First-principles data

Q: What does r²SCAN+rVV10 give for Sn2Ge5Te2I10 [P-3m1]?
A: The average volume per atom is 35 Å³ per atom.

Q: What does DFT-r2SCAN give for HfZr2 [P-62m]?
A: The average volume per atom is 23 Å³ per atom.

Q: What does DFT-r2SCAN give for Ba2FeRuO6 [R-3m]?
A: The average volume per atom is 13 Å³ per atom.

Task: estimate the r²SCAN+D4 result for Cd(OH)2·H2O [Cm].
Answer: average volume per atom 9 Å³ per atom

Q: What does DFT-r2SCAN give for potassium niobate [P4mm]?
A: The average volume per atom is 13 Å³ per atom.
When it is measured, the volume is 12.98 Å³/atom (diffraction).

Q: What does DFT-r2SCAN give for Li2EuSiS4 [I-42m]?
A: The average volume per atom is 20 Å³ per atom.

Task: estimate the DFT-PBE result for Ta3Ni3IrB2 [Amm2].
Answer: average volume per atom 12 Å³ per atom

Q: What does r²SCAN+D4 give for PH2F3 [R3]?
A: The average volume per atom is 13 Å³ per atom.